We ran DFT-PBEsol on ZnGaAlS4 (I-4) (-1.2% biaxial strain in the (001) plane) and found that its V/N is 20.1 Å3/atom. We ran DFT-PBEsol on monoclinic IrMg2O4 (P2/m) (remark: doubtful) and found that its incompressibility is 136 GPa. When Al2Se5 (C2/m) is calculated with DFT (LDA), the calculated bandgap is 1.11 eV. When trigonal Ga2Co3Mn (P-3m1) (uniaxial strain ∥ [1-100]: +2.4%, transverse dimensions constant) is calculated with DFT-r2SCAN, the net magnetic moment μ is 0.82 μB/atom. When HfTiSi (P4/nmm) is calculated with SCAN+rVV10, the formation energy from the elements is -0.74 eV/atom. We ran DFT-PBEsol on tetragonal BeMg3N2O (P4/mmm) and found that its incompressibility is 131 GPa. We ran optB88-vdW on tetragonal In2La2O4I3Br (I4mm) and found that its V/N is 24.4 Å3/atom. When tetragonal In3Cs (I-4m2) is calculated with DFT-HSE06, the calculated Eg (direct) is 0.398 eV. We ran DFT-HSE06 on RbKCu2C4 (P-4m2) (at 4 GPa) and found that its calculated bandgap is 2.66 eV. We ran HLE16 on monoclinic Cd2Sr2As3 (C2/m) and found that its calculated Eg (direct) is 0.699 eV. We ran r2SCAN+D3(BJ) on trigonal Sn3ZrS5Te3 (P3m1) and found that its unit cell dimension a is 3.802 Å, its unit cell dimension c is 25.19 Å, its crystallographic density Dx is 5.216 g/cm³ and its mean nearest-neighbor separation is 2.675 Å. When zircon-type scandium vanadate (+3% (110) biaxial strain) is calculated with DFT-HSE06, the calculated Eg (direct) is 4.110 eV, the E_strain is 13.95 meV/atom and the direction-averaged in-plane stress σip (positive for tension) is 6.286 GPa. Experimentally, unstrained ScVO4 (I41/amd) has an optical gap of 3.49 eV (77 K, lowest band of the luminescence excitation spectrum).